Calculated properties

DFT-r2SCAN gives stannite CuZn<sub>2</sub>InS<sub>4</sub> an elastic stiffness constant C<sub>44</sub> of 45.49 GPa, an isotropic Poisson ratio (VRH) of 0.319, a longitudinal acoustic velocity (polycrystalline average) of 5.154 km s⁻¹, an aggregate shear-wave velocity V<sub>S</sub> of 2.657 km s⁻¹ and a Debye temperature derived from elastic moduli of 324.5 K. Measurements on CuZn2InS4 (sphalerite, cation-disordered, F-43m) find a Debye temperature of 296 K (ceramic, calorimetric, heat capacity).

DFT-PBEsol predicts that a neutral Ge monovacancy (V<sub>Ge</sub>) in Ca<sub>2</sub>Cu<sub>3</sub>Ge in P6<sub>3</sub>/mmc (supercell size: 36 atoms) has a density of states within about 0.4 eV of the Fermi energy of 0.432 states/eV per atom.

DFT-r2SCAN predicts that Hf on the Sc site (Hf<sub>Sc</sub>) in 2H-ScCuO<sub>2</sub> (1 of 8 replaced) (remark: doubtful) has a ΔE<sub>sub</sub> of 2.04 eV.

HISS gives Pd<sub>5</sub>Ge in C2/m a density of states within about 0.4 eV of the Fermi energy of 0.326 states/eV per atom.

DFT-HSE06 gives the (101) Nb<sub>5</sub>Se<sub>4</sub> surface in I4/m (12.9 Å thin film) (remark: doubtful: it includes the strain energy of another functional's geometry) a surface energy per unit area of 1.35 J/m^2.

DFT-r2SCAN predicts that the (001) SrZnGa<sub>2</sub> surface in Cmcm (10.1 Å thin film) has a density of states within about 0.2 eV of the Fermi energy of 0.641 states/eV per atom.

PBEsol+DMFT gives PrCoGe in P4/nmm a largest paramagnetic-state d-shell local moment at long times of 0.347 μB and a max. instantaneous d moment of 1.450 μB.

DFT-r2SCAN predicts that a neutral Cr monovacancy (V<sub>Cr</sub>) in a sheet of Cr<sub>2</sub>PdTe<sub>6</sub> (supercell size: 36 atoms) (remark: doubtful: the moment doesn't fit the electron count, so bands are partly filled on this k-mesh) has a total magnetic moment per cell of 18.44 μB and a largest local spin magnetic moment μ<sub>spin</sub> of 3.134 μB.

DFT-PBEsol predicts that Ti<sub>5</sub>Ni<sub>7</sub> in P-3m1 (remark: without LO-TO splitting) has an ω<sub>max</sub>(Γ) of 390 1/cm.

HSE03 predicts that Sn₂Cu₂Sm in P4/nmm, no. 129 has a magnetization M of 1.20 μB per atom.

r²SCAN+SOC predicts that HfTiMnRh in P4mm has a density of states within about 0.2 eV of the Fermi energy of 0.227 states/eV per atom.

DFT-PBEsol predicts that Fe<sub>3</sub>Pd<sub>4</sub>Ni in I4/mmm has a volume per atom of 13.1 Å3/atom.

DFT-HSE06 predicts that Hg substituting for In (site 2 of 2) in In3AlSb4 in I-42m (1 in 12) has a ΔE<sub>sub</sub> of 1.08 eV.

r²SCAN+rVV10 gives the (10-11) surface of MgNi2In4 in R-3m (11.1 Å film) a WF of 4.00 eV.

DFT-PBEsol predicts that Ca on the Ba site (Ca<sub>Ba</sub>) in BaGa<sub>4</sub> in I4/mmm (1 of 5 replaced) has a ΔE<sub>sub</sub> of 0.54 eV.

DFT-r2SCAN predicts that a neutral B monovacancy (V<sub>B</sub>) in Nb<sub>2</sub>FeB<sub>2</sub> in P4/mbm (supercell size: 30 atoms) (remark: doubtful: the result may have an error that comes from the set-up or the analysis) has a mean outward displacement of first-shell atoms from the defect site of 0.067 Å.